DFT results

When CO2-III [Cmce] (at 2 GPa) is calculated with rev-vdW-DF2 (remark: without LO-TO splitting), the ω_max(Γ) is 2359 cm^-1. Experimentally, CO2 (alpha-CO2 (cubic), Pa-3) has a highest zone-centre phonon of 2344 cm⁻¹ (film, 65 K, infrared transmission spectroscopy).
We ran r2SCAN meta-GGA on K2LiRhF6 [Fm-3m] and found that its optical transition energy (median) is 12.52 eV.
We ran HSE06+D3 on In5Ga3Se7S [P3m1] (at 0.5 gigapascals) and found that its volume per atom is 27.2 Å³ per atom.
We ran DFT (PBEsol) on Hf3Zr2C4N [R3m] and found that its volume per atom is 12.3 Å³ per atom.
We ran DFT (PBEsol) on CsKGe2As2 [P3m1] and found that its onset of the high-absorption region (α ≥ 10/μm) is 1.532 eV, its reflectance at 589 nm is 36.93 %, its index of refraction n for 589 nm light is 3.772, its optical constant k at λ = 589 nm is 1.071, its index of refraction n for 193 nm light is 1.080 and its optical constant k at λ = 193 nm is 1.930.
When RuF2Br2 [Cmmm] is calculated with r2SCAN+rVV10 (remark: not the ground state), the modulus of rigidity (Hill average) is 15.14 GPa, the E_Hill is 37.62 GPa, the highest spin magnetic moment among all atomic sites is 1.559 Bohr magnetons and the Poisson's ratio (Voigt–Reuss–Hill average) is 0.242.
When nickel tantalum selenide (NiTa2Se6) [C2/m] (at 0.5 gigapascals) is calculated with HSE06 hybrid DFT, the computed Eg is 0.00 eV.
When BeCu3Te4 [P-43m] is calculated with N12, the heat of formation is -0.03 eV atom⁻¹.
We ran QSGW on Ru2SiGe [P21] (on the lattice of Fe2SiGe) (remark: doubtful) and found that its computed Eg is 0.48 eV. Experiment gives unstrained RuSi0.5Ge0.5 (alloy, P213) a band gap of 0.2 eV (electrical transport).
We ran DFT-LDA on intermetallic NbWMo [Cmme] (at 16 gigapascals) (remark: doubtful: it includes the strain energy of another functional's geometry) and found that its H − H(C2/m) is 10.67 meV atom⁻¹.
When intermetallic CrCo5 [P4/mmm] is calculated with MACE-MPA-0 (machine-learned potential), the bulk modulus B0 is 211 GPa.
We ran MACE-MPA-0 (machine-learned potential) on PbGe3S2Te2 [R-3m] and found that its volume per atom is 25.4 Å³ per atom.
We ran rev-vdW-DF2 on S8O [Pca21] and found that its harmonic average of the effective mass of holes over crystal directions is 1.713 m₀.
When intermetallic BaPdBi2 [Cmcm] (in the unit cell of BaPdSb2) is calculated with WC, the computed Eg is 0.00 eV.
We ran DD-r2SCANH on Mg2AsN3 [Cmc21] (+1.12% shear strain between [100] and [001]) and found that its computed Eg is 4.93 eV.
We ran EAM (force field) on intermetallic Cu7Au2 [P-31m] and found that its modulus of rigidity (Hill average) is 19.03 GPa, its E_Hill is 54.08 GPa, its C11 is 153.8 GPa, its C12 is 96.42 GPa, its C13 is 86.00 GPa and its C33 is 178.6 GPa.
When Ta [Im-3m] is calculated with DFT (PBEsol), the density of states within about 0.2 eV of the Fermi energy is 1.329 states/eV per atom and the average vF is 6.071 10⁵ m/s.
When InTeCl [C2/m] is calculated with rev-vdW-DF2, the volume per atom is 34.7 Å³ per atom.
We ran LC-ωPBE on LiNiO6I [P312] and found that its computed direct gap Eg,dir is 8.546 eV.
When intermetallic W5TiNi2 [P-4m2] is calculated with DFT-LDA, the density of states within about 0.2 eV of the Fermi energy is 1.191 states/eV per atom.
When WMoS4 [Pmmn] is calculated with DSH, the computed Eg is 1.62 eV. In experiments on WMoS4 (alloy, P63/mmc), the band gap is 1.4 eV (photoluminescence at ambient conditions).
We ran DFT (PBEsol) on intermetallic La3ScTi5Ga6 [F222] and found that its net magnetization is 0.31 μB per atom.
When cadmium tin oxide (Cd4SnO5) [I4] is calculated with DFT (PBEsol), the heat of formation is -1.07 eV atom⁻¹.
When TiCo2Al [P4/mmm] is calculated with r2SCAN meta-GGA, the bulk modulus B0 is 196 GPa.